Simulation summary

Compound & Space group & System & Method & Remark & Result & lab value \\
\hline
monoclinic YNbO4 (yttrium niobate) & P2_1, monoclinic & - & GGA-PBE & - & lowest ω_opt(Γ) (< 0 if imaginary) 97.98 cm-1 & - \\
cubic NbC (niobium carbide) & F-43m, cubic & - & PET-MAD-S 1.6 (machine-learned potential) & - & volume per atom 14.1 Å³ per atom & NbC (Fm-3m): volume = 11.16 Å³/atom (diffraction) \\
tetragonal KBi2 & I4_1/amd, tetragonal & - & PBE+D4 & doubtful & density of states within about 0.4 eV of the Fermi energy 0.460 states/eV per atom & - \\
ZrNb2 & Fmmm & (010) surface, 9.9 Å film & revPBE & doubtful & total DOS at the Fermi energy 1.565 states/eV per atom & - \\
rhombohedral MgCd2Zn2Te5(11-20) surface & R3m, rhombohedral & 8.9 Å thick film & DFT-LDA & - & electron affinity (EA) 3.72 eV & - \\
monoclinic YSc3InN5 & Cm, monoclinic & V_Sc^0 center (site 1 of 3), 30 atoms per supercell, pure elements as reference & PET-OMat-S (machine-learned potential) & - & ΔEf 8.79 eV & - \\
NaIn & Fd-3m & (001) surface, 5.6 Å film & GGA-PBE & - & specific surface energy 0.42 J/m² & - \\
monoclinic CaBe2P2 & C2/m, monoclinic & - & GGA-PBE & doubtful & static εr 15.4 & - \\
monoclinic SnGeBr2I2 & P2/m, monoclinic & two-dimensional (2D) nanosheet, 1L & HSE06@PBE & - & ionization potential 6.35 eV & - \\
tetragonal RuNiSi4(101) surface & P4/mmm, tetragonal & 6.4 Å thick film & GGA-PBE & - & density of states within about 0.2 eV of the Fermi energy 0.441 states/eV per atom & - \\
trigonal SnSi5C6 & P3m1, trigonal & - & GGA-PBEsol & - & polycrystalline shear modulus in the Voigt-Reuss-Hill approximation 156.5 GPa; Hill Young's modulus EH 373.0 GPa; elastic tensor component C11 430.2 GPa; elastic tensor component C12 104.8 GPa & - \\
rock salt lead selenide & - & - & DFT-LDA & - & lattice parameter a 6.049 angstrom; theoretical density 8.586 g/cm3; avg. NN distance rNN 3.025 angstrom; shortest interatomic distance d_min 3.025 angstrom & a = 6.123 Å (rocksalt), density = 8.26 g/cm³ (rock salt) \\
tetragonal SnPb3O4 & I4mm, tetragonal & - & rev-vdW-DF2 & - & lattice parameter a 5.628 angstrom; unit cell dimension c 10.01 angstrom; theoretical density 8.429 g/cm3; avg. NN distance rNN 2.266 angstrom; average spacing between adjacent layers 5.003 angstrom & - \\
CdCl2-type cadmium bromide & - & two-dimensional (2D) nanosheet, 1L & r2SCAN+D4 & - & ionization potential 7.60 eV & - \\
ZrTa5C6 & P-3m1 & - & LAK & - & density of states within about 0.4 eV of the Fermi energy 0.283 states/eV per atom & - \\
cubic Si4GeC3 & P-43m, cubic & Sb_C center, on 1 of 12 sublattice sites & DFT-LDA & doubtful: it includes the strain energy of another functional's geometry & substitutional energy 1.13 eV & - \\